| Formula | Symmetry | System | Theory | Remark | Result | measured |
|---|---|---|---|---|---|---|
| Zr3NbAl2C2 | P3m1, no. 156 | - | LDA | - | density of states within about 0.2 eV of the Fermi level 0.386 states/eV per atom | - |
| RuO3 | R-3c, no. 167 | - | MACE-MPA-0 (machine-learned potential) | - | volume 11 Å³ per atom | - |
| SnSi8C | R3m, no. 160 | -0.8% uniaxial strain along [11-20] | PET-OMat-S (machine-learned potential) | - | volume 20 Å³ per atom | - |
| Ba2EuSb2 | P-3m1, no. 164 | - | r²SCAN | - | shear modulus (Hill average) 11.40 GPa; Young's modulus (Hill average) 30.09 GPa; elastic constant C11 43.61 GPa; elastic constant C12 25.38 GPa; elastic constant C13 17.80 GPa; elastic constant C33 41.96 GPa | - |
| Ba3IrO6 | C2/m, no. 12 | +1.2% biaxial strain in the (010) plane | HSE06 | doubtful: two programs disagree under PBEsol | net moment 0.3 μB per atom | - |
| MgGeIn2O5 | P3m1, no. 156 | - | HSE06 | - | theoretical smallest direct gap 2.343 eV | - |
| Ti3Sn | Pm-3m, no. 221 | +0.8% biaxial strain in the (001) plane | r²SCAN | doubtful: the average over energy may be far from the value at the Fermi level itself, and can even change the other way | density of states within about 0.2 eV of the Fermi level 1.222 states/eV per atom | - |
| GaAl5P5As | P3m1, no. 156 | -3.6% biaxial strain in the (0001) plane, other dimensions held | PBEsol | - | theoretical band gap 0.7 eV | - |
| TaNi2Al5 | I4/mmm | - | HSE06 | - | volume 14 Å³ per atom | - |
| PbRuO3 | P21/m, no. 11 | - | LDA | - | mean electron mass 1.16 electron masses | - |
| Cs3SbF6 | R3, no. 146 | - | HSE06+BSE | - | binding energy of the lowest direct exciton 1.754 eV; energy of the lowest bright exciton 4.057 eV; refractive index at 589 nm with excitons 1.682 | - |
| Sn4Ge2S3Te3 | P2/m, no. 10 | at 1.5 GPa | PBEsol | - | volume 25 Å³ per atom | - |
| Ca2LaPt2PdCd3 | Amm2, no. 38 | - | vdW-DF-cx | doubtful: it includes the strain energy of another functional's geometry | energy of formation -0.8 eV per atom | - |
| LuScH4F2 | I4/mmm, no. 139 | on the lattice of LuAlH4F2 | r²SCAN | - | mean electron mass 0.65 electron masses | - |
| Ni2Ag2In5Bi | P3m1 | at 0.5 GPa | r²SCAN | - | change in volume -0.716 % | - |
| YCoZn4 | F-43m | at 2.5 GPa | rSCAN | doubtful: the gap is so narrow that the bands may be inverted | hole mass (harmonic mean over directions) 0.200 m_e | - |
| Ti2V2SiGe | I4mm | - | PET-OMat-S (machine-learned potential) | - | elastic constant C44 76.39 GPa; Poisson's ratio (Hill average) 0.323 | - |
| InB3NP3 | Pm, no. 6 | - | BEEF-vdW | - | density of states within about 0.2 eV of the Fermi level 0.208 states/eV per atom | - |
| β-InSe | - | +2% uniaxial strain along [0001] | DD-r²SCANH | - | theoretical band gap 1.7 eV | unstrained InSe (P63/mmc): band gap 1.27 eV (300 K, optical absorption) |
| Rh3Co2 | Cmmm, no. 65 | - | PET-OMat-S (machine-learned potential) | without LO-TO splitting | top optical phonon 303 cm⁻¹ | - |
| Pb4CdS4Te | I4/m, no. 87 | - | SevenNet-l3i5 (machine-learned potential) | - | volume 28 Å³ per atom | - |
| Zr5Ga6 | Cmmm, no. 65 | - | PBEsol | - | volume 19 Å³ per atom | - |
| Sc4C | Cmce, no. 64 | on the lattice of Sc4O | PBEsol | - | density of states within about 0.2 eV of the Fermi level 1.538 states/eV per atom | - |
| CsPo | F-43m, no. 216 | - | r²SCAN+SOC | - | theoretical band gap 0.0 eV | - |